Calculated properties

| Crystal | Symmetry | Theory | Remark | Mean atomic volume [Å^3/atom] | expt. |
|---|---|---|---|---|---|
| chalcopyrite CuGaS2 | - | PBE | - | 19 | volume 18.75 Å³/atom (diffraction) |
| cubic ordered Al0.25Ga0.75 | Pm-3m, cubic | PBE | - | 18 | - |
| rhombohedral Ni3SnPbS2 | R-3m, rhombohedral | r2SCAN | - | 17 | - |
| B2 NiAl | Pm-3m | EAM (force field) | - | 13 | volume 11.96 Å³/atom (diffraction) |
| orthorhombic LiGaS2 | Pmn21, orthorhombic | PBEsol | - | 20 | LiGaS2 (Pna21): volume 19.90 Å³/atom (diffraction) |
| ZB InAs | - | optB88-vdW | - | 30 | volume 27.79 Å³/atom (diffraction) |
| Sn2GeSi | P3m1 | PET-OMAD-S (machine-learned potential) | - | 28 | - |
| orthorhombic Nb2CN | Amm2, orthorhombic | PET-MAD-S 1.6 (machine-learned potential) | - | 11 | - |
| cubic ordered ZnSe0.75S0.25 | P-43m, cubic | PET-MAD-S 1.6 (machine-learned potential) | - | 22 | - |
| cubic SrSnO3 | Pm-3m, cubic | PBE | - | 14 | SrSnO3 (Pnma): volume 13.07 Å³/atom (diffraction) |
| NaLaZr2O6 | Cmmm | PBE | - | 14 | - |
| tetragonal NiFe | P4/nmm, tetragonal | EAM (force field) | doubtful: it relaxed to a cell whose proportions differ from the given one's by over 8% | 11 | NiFe (P4/mmm): volume 11.49 Å³/atom (diffraction) |
| cubic ordered AgBr0.25Cl0.75 | P-43m, cubic | r2SCAN | - | 28 | - |
| monoclinic In2Al2P3As | Pm, monoclinic | PET-OMat-S+D3(BJ) (machine-learned potential) | - | 23 | - |
| orthorhombic NaCuHf2Se5 | Cmcm, orthorhombic | PBE | - | 24 | volume 23.10 Å³/atom (diffraction) |
| Mg2AgAu | P4/mmm | LDA | - | 17 | - |
| SnPbSi6 | R3m | MACE-MPA-0 (machine-learned potential) | - | 24 | - |
| trigonal ordered Hf0.5Ti0.5O2 | P321, trigonal | PBEsol | - | 26 | - |
| chalcopyrite AgInSe2 | I-42d | r2SCAN | - | 28 | volume 27.27 Å³/atom (diffraction) |
| cubic TaFeBi | F-43m, cubic | rSCAN | - | 18 | - |
| rhombohedral ZnSnS3 | R3c, rhombohedral | PBE+D3(BJ) | - | 20 | - |
| HfTi2SiO8 | C222 | MACE-MPA-0 (machine-learned potential) | - | 12 | - |
| cubic ZrTa3C4 | Pm-3m, cubic | PBEsol | - | 11 | - |
| rhombohedral ZnZrO3 | R3c, rhombohedral | SevenNet-l3i5 (machine-learned potential) | - | 12 | - |
| monoclinic YScTa2O8 | P2, monoclinic | MACE-MPA-0+D3(BJ) (machine-learned potential) | - | 12 | - |
| Y2HfO5 | Cmcm | SevenNet-0 (machine-learned potential) | - | 16 | - |
| GdGa3O6 | R3 | LDA | - | 10 | - |
| rhombohedral Bi2Se3 | - | PBE+D3(BJ) | - | 28 | volume 28.38 Å³/atom (diffraction) |
| Ta2NbC3 | P-3m1 | PBEsol | - | 11 | - |
| NaLiCl2 | R-3m | r2SCAN | - | 19 | - |
| rhombohedral ordered In0.4Ga0.6As | R3m, rhombohedral | PBEsol | - | 25 | - |
| monoclinic Ta3NbGe2Se2 | C2, monoclinic | PET-MAD-S 1.6 (machine-learned potential) | - | 17 | - |